Simulation summary

According to optB88-vdW, WMo3 (Fm-3m) (at 5 GPa) has a theoretical energy gap of 0.0 eV. At the r2SCAN+D3(BJ) level, ordered HfS1.2Te0.8 (#156) ((0001) plane strained biaxially by +2.25%) shows a theoretical energy gap of 0.2 eV. At the hybrid DFT (HSE06) level, La3Cu2Zn4 (C2/m) (+2.4% shear strain between [100] and [010]) shows a theoretical energy gap of 0.0 eV. At the DFT (r2SCAN) level, Cr7Ga3 (C2/m) (+4.5% uniaxial strain along [010]) (remark: doubtful) shows a theoretical energy gap of 0.0 eV. According to DFT (LDA), TaRh (Pm-3m) has a theoretical energy gap of 0.0 eV. Measurements on TaRh (phase not stated) find a band gap of 0 eV (a metal, no gap). According to DFT-PBEsol, NbVAu8Ag2 (P4/mmm) has a theoretical energy gap of 0.0 eV. According to optB88-vdW, Cu2HgGeS2Te2 (#42) has a theoretical energy gap of 0.0 eV. At the hybrid DFT (HSE06) level, Hf4BP3 (#221) (at a pressure of 4.5 GPa) shows a theoretical energy gap of 0.0 eV. According to PBEsol+DMFT, CrCuPd6 (#123) (remark: not the ground state) has a theoretical energy gap of 0.0 eV. At the GW (G₀W₀@r2SCAN) level, Na2MnF6 (#162) (ferromagnetic (11-20) planes stacked antiferromagnetically) shows a theoretical energy gap of 7.2 eV. According to DFT-PBEsol, Zr3Au2In (#123) (under uniaxial strain of -1% in the [001] direction) has a theoretical energy gap of 0.0 eV. At the HSE06+D3 level, CCl2Se4 (#33) shows a theoretical energy gap of 2.6 eV. According to TM, Hg3Be5S7Se (#156) ((10-10) plane strained biaxially by +0.8%) has a theoretical energy gap of 0.5 eV. According to HSE06@PBE, ordered ZnSe0.2Te0.8 (#82) has a theoretical energy gap of 2.2 eV. According to hybrid DFT (HSE06), LuMn6Se8 (Fm-3m) (+2% uniaxial strain along [111], other dimensions held) (remark: not the ground state) has a theoretical energy gap of 0.0 eV. At the hybrid DFT (HSE06) level, Ru3As (Pm-3n) (on the lattice of Fe3As) shows a theoretical energy gap of 0.0 eV. At the hybrid DFT (HSE06) level, BaLuCuS2Te (Cmcm) shows a theoretical energy gap of 1.3 eV. According to vdW-DF2, MgIn2O4 (magnesium indium oxide) (#64) has a theoretical energy gap of 0.4 eV. According to DFT (r2SCAN), CsMg2Cu2As3 (Pmmm) (at 0.5 GPa) has a theoretical energy gap of 0.0 eV. At the AK13 level, chalcostibite copper antimony disulfide shows a theoretical energy gap of 1.2 eV. As measured, it has a band gap of 1.4 eV (powder, diffuse reflectance). According to HSE06+D3, C17H15NO4 (#1) (at a pressure of 4.5 GPa) has a theoretical energy gap of 3.2 eV. At the hybrid DFT (HSE06) level, Co6NiSn2Si2 (#156) shows a theoretical energy gap of 0.0 eV. According to hybrid DFT (HSE06), Ni2Se (#63) (under uniaxial strain of -1% in the [001] direction) has a theoretical energy gap of 0.0 eV. At the MS1 level, C2H6Te6 (#14) shows a theoretical energy gap of 0.0 eV.